DFT results

NaBa2Mg2Sb2As (P63/mmc); r²SCAN; density: 4.33 g/cm³; energy above competing phases: 84 meV/atom; cohesive energy: 3.05 eV/atom
Pb2SnGeTe4 (#65); r2SCAN+rVV10; volume: 31.7 Å³/atom
NaBi2InO6 (#146); r²SCAN; volume: 13.7 Å³/atom
Pt2ZrSe6 (#164), temperature: 300; Boltzmann equation in r2SCAN+rVV10; mean lattice thermal conductivity at 300 K by the Boltzmann equation in r2SCAN: 29.42 W/(m K); lattice thermal conductivity in its worst direction at 300 K by the Boltzmann equation in r2SCAN: 0.95 W/(m K); share of the lattice thermal conductivity that is tunnelling between modes at 300 K by the Boltzmann equation in r2SCAN: 0.0 %
PbZrS3 (#62); GGA-PBEsol (remark: without LO-TO splitting); top optical phonon: 334 cm-1
Na3SbO4 (#13); r2SCAN+rVV10 (remark: without LO-TO splitting); top optical phonon: 668 cm-1
Cd2SiF6 (#160); r²SCAN; net moment: 0.00 μB/atom
YAuS2 (P-421m); r²SCAN; hole mass in the heaviest direction: 0.96 mₑ; holes' distance to the next band at their edge: 0.35 eV; electrons' least distance to the next band, among the states near their edge: 1.16 eV; holes' least distance to the next band, among the states near their edge: 0.00 eV
KBaNbO4 (#8); at 0 K, r2SCAN; largest clamped Pockels coefficient r: 34.99 pm/V; clamped n³r in the best direction: 297.5 pm/V; largest clamped n³r over the permittivity along the field: 7.71 pm/V
Cs3Bi2Br9 perovskite, temperature: 300, bands: hse06, carriers: holes, doping: 19; strained cells' levels (r2SCAN, without spin-orbit coupling); holes' deformation potential: 1.5 eV
CaAs (#189); r2SCAN+rVV10; volume: 26.0 Å³/atom; vs experiment: volume = 26.39 Å³/atom (diffraction)
Ti3NiB4 (#47); r²SCAN; volume: 9.7 Å³/atom
Cs2RbAg3As2 (R-3m); r2SCAN+rVV10 with independent particles and r2SCAN+rVV10's gap, where absorption reaches 1 per μm (remark: by direct transitions alone, 0.26 eV above the indirect gap); photon energy at which absorption reaches 1 per μm: 1.90 eV
RbSrVO4 (Cmcm); r²SCAN; static permittivity: 9.5
CuGaTe2 (#21); r²SCAN; net moment: 0.00 μB/atom
LiP2 (C2/m); r²SCAN; energy of formation: -0.40 eV/atom